Calculated properties

According to r²SCAN, EuTl2 (P63/mmc) has a volume of 30.1 Å³/atom. In experiments on it, the volume is 29.14 Å³/atom (diffraction).
At the r²SCAN level, Sc2ZrZn2 (P4/mbm) shows a volume of 19.9 Å³/atom.
At the r²SCAN level, CaPt5 (P6/mmm, No. 191) shows a volume of 18.1 Å³/atom.
According to r2SCAN+U, rhodochrosite (manganese carbonate) (R-3c, No. 167) has a volume of 10.3 Å³/atom. Experiment gives it a volume of 10.29 Å³/atom (295 K, diffraction).
At the r²SCAN level, scandium zirconate (P-1, No. 2) shows a volume of 11.7 Å³/atom.
At the r2SCAN+rVV10 level, Ba2ClHI2 (P-4m2, No. 115) shows a volume of 32.7 Å³/atom.
At the r²SCAN level, Fe2PdRh9 (P4/mmm, No. 123) shows a volume of 13.7 Å³/atom.
According to r²SCAN, Li6Ag5Zn (C2/m) has a volume of 15.4 Å³/atom.
According to r²SCAN, EuO16Pt2S4 (C2/m, No. 12) has a volume of 14.4 Å³/atom.
According to r²SCAN, CoGaMg2 (P6_3/mmc, No. 194) has a volume of 16.7 Å³/atom.
According to r²SCAN, Ag5Al2 (C2/c, No. 15) has a volume of 16.6 Å³/atom.
According to r²SCAN, Hf2AuIn (P4/mmm) has a volume of 20.2 Å³/atom.
According to r²SCAN, Ga2IrSc5 (I4/mcm, No. 140) has a volume of 20.1 Å³/atom.
At the r2SCAN+rVV10 level, Au2BaSnTe4 (I222, No. 23) shows a volume of 34.2 Å³/atom.
At the r²SCAN level, CoGa12U4 (Im-3m, No. 229) shows a volume of 18.4 Å³/atom.
According to r2SCAN+rVV10, Tl3LaSc2Te6 (C2/m) has a volume of 33.2 Å³/atom.